1. double perovskite IrLa₂NaO₆: r2SCAN+rVV10 mass per unit volume 7.42 g cm⁻³, energy above the lowest-energy combination of other phases -28 meV atom⁻¹, cohesive energy 5.99 eV/atom
2. Ir₅Os₂Co [P4/nmm, No. 129]: r²SCAN maximum local moment m_max 2.00 Bohr magnetons, magnetization 0.00 T, absolute spin polarisation at the Fermi level 0.0 %, energy change from FM to the most stable non-FM ordering -4.5 meV per magnetic atom
3. TiV2S4 [C2/m]: r²SCAN cell volume per atom 17.1 Å^3/atom
4. zinc-blende GeSi [F-43m]: a fit to the RPA's screening (on r2SCAN's bands) screening wave vector 1.22 Å⁻¹
5. ScSrO₃ [Pnma, No. 62]: PBE mass per unit volume 4.31 g cm⁻³, energy above the lowest-energy combination of other phases 116 meV atom⁻¹, cohesive energy 5.80 eV/atom, electronic DOS g(EF) 0.79 per eV per atom
6. Li₂GeC₂N₄ [P-3m1, No. 164]: r2SCAN+rVV10 mass per unit volume 2.64 g cm⁻³, energy above the lowest-energy combination of other phases 222 meV atom⁻¹, cohesive energy 4.93 eV/atom
7. Cu2As2O7 [C2/m]: r²SCAN cell volume per atom 13.8 Å^3/atom; vs measured: Cu2As2O7 (C2/c): volume = 12.40 Å³/atom (293 K, diffraction)
8. LiLa2FeO6 [R-3]: HSE06 calculated band-gap energy 2.82 eV
9. Fe₃Br₅F₂ [P2/m, No. 10]: r2SCAN+U+rVV10 formation energy per atom -1.26 eV/atom
10. Ti₄B₅O [Cmcm, No. 63]: r²SCAN incompressibility 247 GPa
11. Y2ScB4N [R3m]: r²SCAN magnetic moment 0.00 μB/atom
12. YNH₂Te [Pnma, No. 62]: r2SCAN+rVV10 mass per unit volume 4.59 g cm⁻³, energy above the lowest-energy combination of other phases -14 meV atom⁻¹, cohesive energy 4.31 eV/atom